DFT results

Task: estimate the PET-OMAD-S (machine-learned potential) result for Ga2InP3 (space group No. 156).
Answer: elastic constant C44 31.64 GPa, Poisson's ratio (Hill average) 0.283, Vickers hardness (empirical estimate) 5.510 GPa, longitudinal speed of sound in a polycrystal 5.235 km/s, transverse speed of sound in a polycrystal 2.881 km/s and elastic Debye temperature 341.9 K

Q: What does PET-OMAD-S (machine-learned potential) give for Li2PtGa (space group F-43m)?
A: The shear modulus (Hill average) is 32.79 GPa, the Young's modulus (Hill average) is 87.40 GPa, the elastic constant C11 is 104.2 GPa, the elastic constant C12 is 78.41 GPa, the elastic constant C44 is 60.03 GPa and the Poisson's ratio (Hill average) is 0.333.

Task: estimate the DFT (PBEsol) result for zinc-blende BeSe (space group F-43m) (remark: without LO-TO splitting).
Answer: top optical phonon 511 cm⁻¹
In experiments on BeSe (F-43m), the highest zone-centre phonon is 501 cm⁻¹ (film, Raman scattering).

Q: What does PET-MAD-S 1.6 (machine-learned potential) give for zinc-blende boron phosphide (space group No. 216) (at 8 GPa)?
A: The mean lattice thermal conductivity at 300 K is 566.2 W/(m K) and the mean lattice thermal conductivity at 300 K with a single isotope of each element is 632.4 W/(m K).
In the lab, BP (F-43m) at ambient pressure shows a thermal conductivity of 350 W/(m K) (300 K).

Q: What does SCAN give for KZnSb (space group No. 187)?
A: The calculated band gap is 0.54 eV.

Q: What does DFT (PBEsol) give for ordered Cd0.5Zn0.5S (space group No. 160)?
A: The lattice constant a is 3.944 Å, the lattice constant c is 19.56 Å, the density is 4.574 g/cm³ and the mean distance to the nearest neighbour is 2.372 Å.

Task: estimate the DFT (PBEsol) result for T2-MgAl2C2 (space group No. 164) (+1.6% biaxial strain in the (11-20) plane, other dimensions held).
Answer: calculated smallest direct gap 2.852 eV

Task: estimate the DFT (PBE) result for TiSi2C3 (space group No. 119) (remark: doubtful).
Answer: mean electron mass 0.31 electron masses